Computed values

G0W0 from r²SCAN (with r²SCAN's spin-orbit coupling added) predicts that MgZnO2 [Pmc21] has a calculated direct QP gap (G₀W₀+SOC) of 4.68 eV and a calculated G₀W₀+SOC gap difference E_g(direct) − E_g(fundamental) of 0.00 eV. Ziman's formula (on r²SCAN's electron-phonon coupling, with PBEsol's spin-orbit correction) gives hafnium zirconium nitride (Hf₃ZrN₄) [R-3m] (spin-orbit: if heavy) a temperature coefficient of the phonon-limited resistivity at room temperature (r2SCAN, with any spin-orbit correction) of 0.406 % per K. r²SCAN+rVV10 predicts that mercury zinc selenide (HgZn₂Se₃) [Cc] has an E_f of -0.62 eV/atom. r2SCAN gives the Ti-Mo-Ni compound TiMoNi₆ [Pmm2] a density ρ of 8.96 g/cm^3, an energy above the convex hull of competing phases of 18 meV atom⁻¹, an E_coh per atom of 5.02 eV/atom and an electronic density of states at the Fermi level N(E_F) of 0.76 per eV per atom. r2SCAN predicts that Li₆Si₂O₇ [P-42₁m] has an incompressibility of 88 GPa. HSE06 predicts that copper gallium tin sulfide (CuGaSnS₄) [I-4] has a magnetic moment per atom of 0.00 μB per atom. r2SCAN gives the K-Ag-Zn compound KAg₃Zn₂ [Cmcm] an E_f of -0.06 eV/atom. r2SCAN gives the (210) surface of Ba-In-Bi compound Ba₄InBi₄ [P4₂/nmc] a surface energy of 0.39 J/m2. r2SCAN gives the (331) surface of Tm-Cu-Al compound Tm₆Cu₁₆Al₇ [Fm-3m] a surface energy of 1.69 J/m2. r2SCAN predicts that cadmium iron oxide (CdFeO₄) [P2/c] has a density ρ of 5.71 g/cm^3, an energy above the convex hull of competing phases of 176 meV atom⁻¹ and an E_coh per atom of 3.82 eV/atom. r²SCAN+rVV10 gives an orthorhombic TeF₆(210) slab a surface energy of 0.11 J/m2. r2SCAN predicts that manganese niobium sulfide (MnNb₃S₆) [P6₃22] has an atomic volume of 18.4 A^3/atom. HSE06 gives magnesium aluminum sulfide (MgAl₂S₄) [P-3m1] a calculated minimum vertical gap between the valence and conduction bands of 3.18 eV. Experimentally, MgAl2S4 (Pnma) has a band gap of 4.14 eV (single crystal, 300 K, optical energy gap). r2SCAN predicts that Mg₂GaSbN₄ [Pmn2₁] has a density ρ of 4.79 g/cm^3, an energy above the convex hull of competing phases of 0 meV atom⁻¹ and an E_coh per atom of 4.06 eV/atom. r²SCAN's bands with HSE06's correction to the gap (with spin-orbit coupling) predicts that wurtzite-stannite Cu₂CdGeS₄ (temperature: 300, carriers: holes, doping: 19) has a calculated band gap with SOC of 1.66 eV. As measured, it has a band gap of 2.05 eV (orthorhombic). r²SCAN+rVV10 gives the Nb-Be compound NbBe₂ [P6₃/mmc] a majority-minus-minority spin polarisation of the current of 0.00 %, a r.m.s. velocity on the Fermi surface of 3.43 10⁵ m/s, an ω_p,min over all directions of 3.14 eV, a bulk resistivity times mean free path, ρ_0λ of 16.6 10⁻¹⁶ Ω m², a ρ × λ (best axis) of 14.3 10⁻¹⁶ Ω m² and a resistivity scaling figure of merit ρ_0 × λ (worst axis) of 18.0 10⁻¹⁶ Ω m². r2SCAN predicts that Ag₂MgGeO₄ [Pc] has a calculated minimum vertical gap between the valence and conduction bands of 1.14 eV. r²SCAN+rVV10 gives yttrium tin selenide (Y₂SnSe) [I4₁/amd] (remark: without scattering by electrons; metallic, and in good metals electrons carry most of the heat; the lattice part leaves out scattering by electrons, so may be too high) an aa component of the lattice thermal conductivity tensor at room temperature (BTE with r2SCAN force constants) of 15.57 W/m-K, a phonon thermal conductivity along b at room temperature from r²SCAN Boltzmann transport calculations of 15.57 W/m-K, a c-axis κ_lat at room temperature from first-principles Boltzmann transport (r²SCAN) of 9.94 W/m-K, a Tr(κ_L)/3 of the isotopically pure material at room temperature (BTE, r2SCAN functional) of 14.25 W/m-K and a r2SCAN Boltzmann-transport lattice thermal conductivity κ_l along the best-conducting direction at room temperature of 15.57 W/m-K. r²SCAN+rVV10 predicts that indium aluminum antimonide (In₇AlSb₈) [F-43m] has an E_f of -0.20 eV/atom. r²SCAN+rVV10 gives the Tm-Hg compound Tm₂Hg [I4/mmm] a density ρ of 11.48 g/cm^3 and an electronic density of states at the Fermi level N(E_F) of 0.63 per eV per atom. HSEsol predicts that zinc-blende GaP [F-43m] has an E_f of -0.51 eV/atom. As measured, it has a formation enthalpy of -100.2 kJ/mol (zincblende, 298 K). the Bethe-Salpeter equation for an X-ray absorption spectrum (on r²SCAN's bands) gives KBe₂(BO₃)F₂ [R32] a Be K-edge XANES first-peak cross section (BSE) of 10.8 Mb. r²SCAN+rVV10 gives Te₂BrCl [C2/m] an atomic volume of 31.6 A^3/atom. r2SCAN gives strontium indium oxide (Sr₇In₃O₂) [Cmmm] (remark: the magnetic order is undecided) a magnetic moment per atom of 0.02 μB per atom.